Computed values

chrysene (C18H12), at p = 1 GPa; HISS; calculated band gap 3.3 eV [experimental value: C18H12 (C2/c) at ambient pressure: optical gap 3.3 eV (20 K, transmission EELS)]
cubic TaMo (space group Fd-3m); r²SCAN; bulk modulus 237 GPa
HgCdSeTe (space group Pmn21); Stillinger-Weber (force field); volume 31 Å³ per atom
RbNaRuF6 (space group P312); GGA-PBEsol; volume 18 Å³ per atom
rhombohedral SrLa2SnO6 (space group R3), R3-ordered, unlike-pair fraction 62%; GGA-PBEsol (remark: doubtful: a label or description may not fit the structure that was computed); calculated band gap 3.6 eV
orthorhombic ordered In0.8Al0.2P0.8Sb0.2 (space group Imm2); r²SCAN+rVV10 (remark: doubtful: it includes the strain energy of another functional's geometry); energy of formation -0.3 eV per atom
orthorhombic PbSnSe2 (space group Amm2); DFT-LDA; volume 26 Å³ per atom
cubic Tl2SbBi (space group F-43m); PET-OMat-S (machine-learned potential); volume 41 Å³ per atom